Computed values

Q: What does HSE12s give for Ti₈CuNi₂Pt (I4/mmm)?
A: The cell volume per atom is 15.0 Å^3/atom.

Task: estimate the PBEsol result for Zn₂CdS₃ (Cmc2₁).
Answer: cell volume per atom 20.9 Å^3/atom

Task: estimate the PBEsol result for Sc₃Au₂Al₃Zn (Cm).
Answer: cell volume per atom 17.7 Å^3/atom

Q: What does r2SCAN give for SrMgPdSi2 (I-4m2)?
A: The cell volume per atom is 19.8 Å^3/atom.

Task: estimate the PET-OMat-S (machine-learned potential) result for MnFeZnAl (Pmmm).
Answer: cell volume per atom 13.0 Å^3/atom

Task: estimate the EAM (force field) result for W₃Pt (Pm3̄n).
Answer: cell volume per atom 16.6 Å^3/atom

Q: What does PET-MAD-S 1.6 (machine-learned potential) give for AgInTiS3 (Cmcm)?
A: The cell volume per atom is 21.6 Å^3/atom.

Q: What does PET-OMAD-S (machine-learned potential) give for Rb2TeCl2Br4 (I4/m)?
A: The cell volume per atom is 32.9 Å^3/atom.

Task: estimate the r2SCAN+rVV10 result for HfSn2S6 (C2/m).
Answer: cell volume per atom 23.0 Å^3/atom

Q: What does r2SCAN give for Hf2Ta3VC6 (C2/m)?
A: The cell volume per atom is 11.2 Å^3/atom.

Q: What does r2SCAN give for AlGaSeSTe (Cc)?
A: The cell volume per atom is 27.4 Å^3/atom.

Q: What does r2SCAN give for Ba₂MgN₆Ge₆O₆ (R3̄)?
A: The cell volume per atom is 14.7 Å^3/atom.

Task: estimate the MACE-MPA-0 (machine-learned potential) result for IrNi5 (P-62m).
Answer: cell volume per atom 11.6 Å^3/atom

Q: What does PBEsol give for Rh₄Zn₃Sb (I4/mmm)?
A: The cell volume per atom is 13.9 Å^3/atom.

Q: What does SevenNet-l3i5 (machine-learned potential) give for Sc₂Pt₃Sn (P3̄m1)?
A: The cell volume per atom is 18.2 Å^3/atom.

Task: estimate the PET-OMAD-S (machine-learned potential) result for Cd₄SeTe₃ (Cm).
Answer: cell volume per atom 32.7 Å^3/atom

Task: estimate the PBEsol result for CsKLi₂Cd₂O₄ (Cm).
Answer: cell volume per atom 16.2 Å^3/atom

Task: estimate the PBEsol result for AcCdPO (P4/nmm).
Answer: cell volume per atom 20.4 Å^3/atom

Q: What does MACE-MPA-0 (machine-learned potential) give for V5Se3S (Cm)?
A: The cell volume per atom is 15.4 Å^3/atom.

Task: estimate the HSE06 result for weissbergite (thallium antimony disulfide).
Answer: cell volume per atom 28.7 Å^3/atom
When it is measured, the volume is 26.66 Å³/atom (diffraction).

Task: estimate the PBEsol result for CaHg₂ (P6/mmm).
Answer: cell volume per atom 24.4 Å^3/atom

Q: What does PBEsol give for Sr₆AlGaO₂ (Fm3̄m)?
A: The cell volume per atom is 26.4 Å^3/atom.

Q: What does PBEsol give for Sr₅Ca₂ (C2/m)?
A: The cell volume per atom is 48.5 Å^3/atom.

Task: estimate the r2SCAN result for TiVN₂ (P4/mmm).
Answer: cell volume per atom 9.1 Å^3/atom